crystal, symmetry, system, experimental value, method, remark, result
SnSi6C3Ge4, Imm2, -, -, mTASK, -, density of electronic states g(E) within roughly 0.4 eV on either side of the Fermi level 0.101 states/eV per atom
GaNi2Fe, P4/mmm, 2.5 GPa, -, PBEsol, -, unit cell dimension a 3.556 Å; cell parameter along the c axis 3.527 Å; volumetric mass density 9.047 g/cc; average nearest-neighbor distance 2.504 Å; shortest center-to-vertex distance in the Ga coordination polyhedron 2.504 Å; distance from gallium to the furthest atom in its first coordination sphere 2.514 Å
TiTa2Hf3N6, P3m1, -, -, MACE-MPA-0 (machine-learned potential), -, compression modulus 297 GPa
stannite ZnAg2SiSe4, I-42m, (001) in-plane biaxial strain of -1%, -, HSE06, -, calculated band gap 1.43 eV
HfTe5, Cmcm, -, "band gap 0.01 eV (single crystal, 4.2 K, magneto-infrared Landau level spectroscopy)", B3LYP, -, calculated band gap 0.38 eV
NbTaN2, Imm2, (001) in-plane biaxial strain of -2%, -, vdW-DF2, -, me* 0.47 m_e
W3VNb2, P4/mmm, -, -, MACE-MPA-0 (machine-learned potential), -, GH 79.60 GPa; Young's modulus E in the Hill approximation 217.6 GPa; c11 448.9 GPa; c12 179.0 GPa; c13 180.8 GPa; c33 473.8 GPa
Ni2CaGeSi, P4/nmm, -, -, HISS, -, compression modulus 117 GPa
CaHg2Ge, Fm-3m, -, -, PET-OMAD-S (machine-learned potential), -, atomic volume 22.5 Å3/atom
Pt3MnO8, R-3m, -, -, rev-vdW-DF2, -, formation enthalpy -0.87 eV per atom
C6H7NS3, P21/m, -, -, HISS, -, calculated smallest direct gap 2.915 eV
Ir2Ti, Pnma, -, -, PBEsol, -, atomic volume 14.3 Å3/atom
Al5Cu4Ru, C2/m, -, -, PBEsol, -, compression modulus 134 GPa
MoReS4, P-6m2, at 1.5 GPa, -, r²SCAN+rVV10, -, atomic volume 17.5 Å3/atom
ErKO2, R-3m, under uniaxial strain of +0.8% in the [0001] direction, "unstrained ErKO2 (R-3m): a = 3.43, c = 18.58 Å (diffraction); unstrained ErKO2 (α-NaFeO2 type, R-3m): density 6.25 g/cm³ (X-ray density)", PBEsol, "doubtful: the cells may be in different spin or electronic states, so their differences needn't come from the stated change", unit cell dimension a 3.419 Å; volumetric mass density 6.321 g/cc; average nearest-neighbor distance 2.404 Å; shortest center-to-vertex distance in the K coordination polyhedron 2.775 Å; distance from potassium to the furthest atom in its first coordination sphere 2.775 Å; average transverse strain -0.076 %
Ga4PAsSb2, Amm2, -, -, SevenNet-0 (machine-learned potential), -, frequency of the lowest Γ-point optical mode (negative values denote imaginary frequencies) 46.75 cm^-1